Computed values

B3LYP gives calcium titanium trioxide (CaTiO3) (R-3c) an atomic volume of 11.4 Å^3/atom. Experiment gives CaTiO3 (Pnma) a volume of 11.18 Å³/atom (diffraction).